First-principles data

[r²SCAN] Bi4GeMg2Pb [I-4]: density = 6.565 g/cm³, mean distance to the nearest neighbour = 2.816 Å, lattice constant a = 6.686 Å, lattice constant c = 13.18 Å, mean distance from the Bi site to its 4 nearest neighbours = 2.884 Å
[r²SCAN] CdMgSSe [Pmm2], ε_biax = +1.6% in the (010) plane, all other strains zero: calculated band gap = 2.1 eV
[GGA-PBEsol] MgSnPbAs2 [Cm]: volume = 25 Å³/atom
[GGA-PBEsol] FePdAl2 [P4/mmm]: formation energy = -0.7 eV/atom
[MS0] HfO4Zr [I41/a]: energy of mixing from HfO2 and ZrO2 in the P42/nmc structure = 0.755 meV/atom
[HSE12s] HfIr [P4/mmm] (remark: without LO-TO splitting): highest zone-center phonon frequency = 137 cm-1
[GGA-PBEsol] Mg3Nb2O8 [C2/m]: calculated band gap = 4.4 eV
[HISS] T′-CuLa2O4 [I4/mmm], biaxially strained by -1.5% in the (100) plane: density of states within about 0.2 eV of the Fermi level = 0.082 states/eV per atom, energy relative to the unstrained cell = 4.608 meV/atom, mean in-plane stress, positive in tension = -3.506 GPa
[N12] Ni2YZr2 [I4/mmm]: density of states within about 0.2 eV of the Fermi level = 0.897 states/eV per atom
[B3PW91] Mg2Cd4S3Se3 [P3m1], at 3 GPa: calculated smallest direct gap = 2.510 eV
[PET-OMAD-S (machine-learned potential)] tetragonal AgInS2: volume = 24 Å³/atom; vs expt.: volume = 24.16 Å³/atom (diffraction)
[DFT-LDA] KNa2AuSe2 [Pnnm]: formation energy = -0.8 eV/atom